First-principles data

When HfZrSSe3 in P3m1 is calculated with PET-OMAD-S+D3(BJ) (machine-learned potential) (remark: without LO-TO splitting), the highest zone-center phonon frequency is 328 cm-1.
Measurements on Si0.5Ge0.5 (diamond-type random alloy, Fd-3m) find a highest zone-centre phonon of 490 cm⁻¹ (film, 300 K, Raman scattering). When 2H-Si0.5Ge0.5 ((0001) biaxial strain, ε_∥ = -2.4%, ε_⊥ = 0) is calculated with GFN1-xTB (tight binding) (remark: without LO-TO splitting), the highest zone-center phonon frequency is 366 cm-1.
Experimentally, Zr0.5Ti0.5O2 (alloy, Pbcn) has a highest zone-centre phonon of 799 cm⁻¹ (Raman spectroscopy). When ordered Zr0.5Ti0.5O2 in C2/m is calculated with DFT (PBEsol) (remark: without LO-TO splitting), the highest zone-center phonon frequency is 800 cm-1.
Experiment gives unstrained GaSe (hexagonal layered (beta), P63/mmc) a highest zone-centre phonon of 306.4 cm⁻¹ (single crystal, Raman scattering). When β-GaSe in P63/mmc (+0.8% biaxial strain in the (0001) plane) is calculated with PBE+D3(BJ) (remark: without LO-TO splitting), the highest zone-center phonon frequency is 300 cm-1.